DFT results

crystal, symmetry, case, experiment, functional, result
MnMgF4, "Cmmm, no. 65", -, -, PBE, largest spin moment on one atom 4.583 μB
GaFe3O6, R3, on the lattice of InFe3O6, -, revPBE, largest spin moment on one atom 3.764 μB
In2Co6Mn3Sb, "P-3m1, no. 164", -, -, r²SCAN, largest spin moment on one atom 3.480 μB
Co6RuLu4Ge6, "Im-3m, no. 229", -, -, PBE, largest spin moment on one atom 0.000 μB
NiTl2NaF6, "Fm-3m, no. 225", -, -, r²SCAN, largest spin moment on one atom 1.990 μB
Ni4Si2P, "Pnma, no. 62", -, -, PBE, largest spin moment on one atom 0.000 μB
V2YSrO6, "Pmn21, no. 31", -, -, r²SCAN, largest spin moment on one atom 1.410 μB
Cs2MnI6O18, R-3, -, -, r²SCAN, largest spin moment on one atom 2.890 μB
SnGaMn6, "P-6m2, no. 187", spins ferromagnetic, -, PBEsol, largest spin moment on one atom 1.453 μB
GaCoCa2O5, "Ima2, no. 46", -, -, PBE+U, largest spin moment on one atom 2.940 μB
K2Sb2Ni2O7, "P-3m1, no. 164", -, -, PBE+U, largest spin moment on one atom 2.050 μB
FeRuSr2O6, "I4/mmm, no. 139", -, -, PBE+U, largest spin moment on one atom 4.260 μB
MnC2O6, "P21/c, no. 14", -2.4% biaxial strain in the (001) plane, -, PBE+D3(BJ), "largest spin moment on one atom 2.892 μB; energy relative to the unstrained cell 1.421 meV/atom; mean in-plane stress, positive in tension -0.422 GPa"
scheelite-type SmAsO4, -, -3.6% uniaxial strain along [100], -, PBEsol, "largest spin moment on one atom 4.959 μB; energy relative to the unstrained cell 5.910 meV/atom; uniaxial stress, positive in tension -4.554 GPa"
H12CuSnN2O6, P-1, "+3% biaxial strain in the (100) plane, other dimensions held", -, MS2, largest spin moment on one atom 0.686 μB
V3AlPb4O13, "R3m, no. 160", -, -, r²SCAN, largest spin moment on one atom 0.000 μB
Co3TeO6, P-1, -, "Co3TeO6 (R3): ordered moment = 2.87 μB (for Co, 1.5 K, neutron powder diffraction)", r²SCAN, largest spin moment on one atom 2.680 μB
CrAg2Li3F8, "R-3m, no. 166", -, -, r²SCAN, largest spin moment on one atom 2.880 μB
KMnF5, Cmce, -, -, r²SCAN, largest spin moment on one atom 2.790 μB
GaFeCs2S4, "C2, no. 5", -3% biaxial strain in the (001) plane, -, r²SCAN, largest spin moment on one atom 3.618 μB
Fe4Li3KF12, "Pm, no. 6", -, -, PBE+U, largest spin moment on one atom 3.790 μB
La2NiO4, Fmmm, +6.75% shear strain between [001] and [110], "unstrained La2NiO4 (P42/ncm): ordered moment = 1.7 μB (for Ni, roughly)", PBEsol, largest spin moment on one atom 1.154 μB; energy relative to the unstrained cell 12.90 meV/atom; shear stress 4.709 GPa
V3Co, Pm-3n, on the lattice of V3Rh, -, RPBE, largest spin moment on one atom 0.000 μB
InCu8Gd3, "P63/mmc, no. 194", -, -, PBE+U, largest spin moment on one atom 7.030 μB